First-principles data

r²SCAN gives Rh substituting for Cu in stannite Cu2HgSnSe4 (I-42m) (1 in 8) a lattice parameter a of 5.874 Å, a c of 11.52 Å, a doped-site bond distance d_avg, averaged over the 4 nearest neighbours of 2.433 Å and a volume change per atom of 0.641 %.
r²SCAN gives InAlBP3 (#156) a lattice parameter a of 3.750 Å and a c of 9.462 Å.
GGA-PBEsol predicts that Fe on the Ir site (Fe_Ir) in Ir2Co3 (#139) (1 in every 10 substituted) has a lattice parameter a of 2.616 Å, a c of 17.33 Å, a doped-site bond distance d_avg, averaged over the 12 nearest neighbours of 2.599 Å and a volume change per atom of -1.176 %.
HSE gives Ti on the In site (Ti_In) in chalcopyrite copper indium ditelluride (1 in every 10 substituted) a lattice parameter a of 6.232 Å, a c of 12.54 Å, a doped-site bond distance d_avg, averaged over the 4 nearest neighbours of 2.715 Å and a volume change per atom of -0.472 %.
r²SCAN predicts that Os on the Ru site (Os_Ru) (site 2 of 3) in Sr6Ru3O14 (#143) (1 in every 6 substituted) (remark: not the ground state) has a lattice parameter a of 8.827 Å, a c of 5.307 Å, a doped-site bond distance d_avg, averaged over the 4 nearest neighbours of 1.797 Å and a volume change per atom of 0.770 %.
r²SCAN predicts that YPdAuAg (I-4m2) has a lattice parameter a of 4.234 Å and a c of 8.397 Å.
r²SCAN predicts that Mo9Pt2Ag (P2/m) has a lattice parameter a of 5.597 Å, a cell length b of 3.950 Å and a c of 8.855 Å.
GGA-PBEsol predicts that a (110)-oriented film of TaNbWMo (approximately 9 Å thick) has a lattice parameter a of 4.523 Å, a cell length b of 6.415 Å, a mean distance to the closest neighbouring atom of 2.711 Å and a separation of the outermost nuclei along the surface normal of 6.719 Å.
r²SCAN gives K substituting for Sr in SrSiO3 (Pm-3m) (1 in 8) a lattice parameter a of 3.656 Å, a doped-site bond distance d_avg, averaged over the 12 nearest neighbours of 2.611 Å and a volume change per atom of -0.139 %.
GGA-PBEsol gives PuIn (P4/mmm) a lattice parameter a of 3.106 Å, a c of 4.935 Å, a density ρ of 12.52 g/cm^3, a mean distance to the closest neighbouring atom of 3.106 Å and a separation of the closest pair of atoms of 3.106 Å.
r²SCAN predicts that CsCl-type VTc has a lattice parameter a of 3.007 Å, a density ρ of 9.094 g/cm^3, a mean distance to the closest neighbouring atom of 2.604 Å and a separation of the closest pair of atoms of 2.604 Å. When it is measured, a = 3.02 Å (diffraction).
r²SCAN+rVV10 predicts that ZrTiSe4 (P2/m) has a lattice parameter a of 6.113 Å, a cell length b of 3.674 Å and a c of 6.369 Å.
r²SCAN gives N on the C site (N_C) (next to 4 Sn) in GeSiCSn (#25) (1 in every 8 substituted) a lattice parameter a of 3.669 Å, a cell length b of 3.776 Å, a c of 10.65 Å, a doped-site bond distance d_avg, averaged over the 4 nearest neighbours of 2.233 Å and a volume change per atom of 0.206 %.
r²SCAN gives Sb substituting for Te (site 1 of 4) in MgCd4SeTe4 (Cm) (1 in 12) a lattice parameter a of 15.21 Å, a cell length b of 4.531 Å, a c of 11.17 Å, a doped-site bond distance d_avg, averaged over the 4 nearest neighbours of 2.774 Å and a volume change per atom of -0.130 %.
GGA-PBEsol predicts that URuB4 (Cmmm) has a lattice parameter a of 7.268 Å, a cell length b of 9.337 Å and a c of 3.479 Å.
r²SCAN predicts that Ta5Sb4 (#87) has a lattice parameter a of 10.31 Å and a c of 3.567 Å. Measurements on it find a = 10.236, c = 3.542 Å (293 K, diffraction).
r²SCAN predicts that Pt16ZrSn15 (#187) has a lattice parameter a of 8.287 Å and a c of 10.94 Å.
GGA-PBEsol predicts that S on the Se site (S_Se) (3-fold site) in a sheet of SbSe2 (1 in every 48 substituted) has a lattice parameter a of 4.037 Å, a cell length b of 15.31 Å, a separation of the outermost nuclei along the surface normal of 3.223 Å, a doped-site bond distance d_avg, averaged over the 3 nearest neighbours of 2.647 Å and a relative change in area per atom of -0.123 %.
r²SCAN predicts that C on the B site (C_B) in BaIr2BP (#107) (1 in every 5 substituted) has a lattice parameter a of 3.924 Å, a c of 12.12 Å, a doped-site bond distance d_avg, averaged over the 4 nearest neighbours of 2.114 Å and a volume change per atom of -0.344 %.
HSE gives Ba2YTaO6 (I4/m) a lattice parameter a of 5.952 Å, a c of 8.466 Å, a density ρ of 7.091 g/cm^3, a mean distance to the closest neighbouring atom of 2.185 Å and a separation of the closest pair of atoms of 1.993 Å.
GGA-PBEsol gives a (11-20)-oriented film of BaSrPtSi (thickness ≈ 11 Å, indices referred to the ordered cell) a lattice parameter a of 7.420 Å, a cell length b of 8.798 Å, a mean distance to the closest neighbouring atom of 2.751 Å and a separation of the outermost nuclei along the surface normal of 9.211 Å.
r²SCAN predicts that VFe2Sn3 (#65) has a lattice parameter a of 5.309 Å, a cell length b of 9.664 Å, a c of 4.489 Å, a density ρ of 7.480 g/cm^3, a mean distance to the closest neighbouring atom of 2.683 Å and a mean nearest-neighbour (NN) distance of tin for a coordination number of 6 of 2.735 Å.
r²SCAN predicts that Sn on the vanadium site (Sn_V) in mcbirneyite (copper(II) orthovanadate) (1 in every 4 substituted) has a lattice parameter a of 5.121 Å, a cell length b of 5.488 Å, a c of 6.514 Å, a doped-site bond distance d_avg, averaged over the 4 nearest neighbours of 1.965 Å and a volume change per atom of 1.302 %.
r²SCAN+rVV10 gives WMo3S4Te4 (Pmm2) a lattice parameter a of 3.352 Å, a cell length b of 13.78 Å and a c of 5.781 Å.
r²SCAN predicts that CaY5Ru4 (#123) has a lattice parameter a of 3.424 Å, a c of 19.61 Å, a density ρ of 6.421 g/cm^3, a mean distance to the closest neighbouring atom of 2.962 Å and a separation of the closest pair of atoms of 2.867 Å.
r²SCAN predicts that Sc on the Mo site (Sc_Mo) in cubic perovskite BaMoO3 (1 in every 8 substituted) has a lattice parameter a of 4.048 Å, a doped-site bond distance d_avg, averaged over the 6 nearest neighbours of 2.078 Å and a volume change per atom of 0.759 %.
r²SCAN gives Se on the N site (Se_N) in molybdenum dinitride (#187) (1 in every 36 substituted) a lattice parameter a of 2.931 Å, a c of 3.914 Å, an average distance from the impurity site to its closest neighbour of 1.693 Å and a volume change per atom of 2.742 %.
GGA-PBEsol predicts that Nb on the U site (Nb_U) in potassium monouranate (#65) (25% Nb doping) has a lattice parameter a of 7.922 Å, a cell length b of 10.60 Å, a c of 3.416 Å, a doped-site bond distance d_avg, averaged over the 6 nearest neighbours of 2.009 Å and a volume change per atom of -2.281 %.
r²SCAN+D3(BJ) gives V2S (#129) a lattice parameter a of 3.063 Å, a c of 8.865 Å, a density ρ of 5.347 g/cm^3, a mean distance to the closest neighbouring atom of 2.399 Å and a mean nearest-neighbour (NN) distance of sulfur for a coordination number of 5 of 2.384 Å.
r²SCAN predicts that Ga2AsSb (P1) has a lattice parameter a of 4.179 Å, a cell length b of 7.218 Å and a c of 14.45 Å.
r²SCAN gives RhSn (#194) a lattice parameter a of 3.918 Å, a c of 5.731 Å, a density ρ of 9.660 g/cm^3, a mean distance to the closest neighbouring atom of 2.678 Å and a separation of the closest pair of atoms of 2.678 Å.
r²SCAN predicts that VMo3 (#225) has a lattice parameter a of 6.213 Å.